First-principles data

- C4 Lu3 in P4/mmm, without spin polarization: DFT-r2SCAN heat of formation -0.5 eV per atom
- GdLuAu2Si2 in P-6m2: DFT-r2SCAN heat of formation -0.9 eV per atom
- Li2 Mn1 O3 in R-3m: r2SCAN+U heat of formation -2.0 eV per atom [observed: Li2 Mn1 O3 (C2/m): formation enthalpy = -1230 kJ/mol, or -2.13 eV/atom (powder, quoted experimental value)]
- Br4 Pd1 Pt1 in C2/c: r2SCAN+rVV10 heat of formation -0.3 eV per atom
- Pa3Ni2S2 in R-3m: DFT-r2SCAN heat of formation -1.1 eV per atom
- H7 Ni2 Yb1 in C2/m: DFT-r2SCAN heat of formation -0.2 eV per atom
- O11 Si2 V4 in P1: r2SCAN+U heat of formation -2.7 eV per atom
- Lu4Zr2O7N2 in C2/m: DFT-HSE06 heat of formation -3.1 eV per atom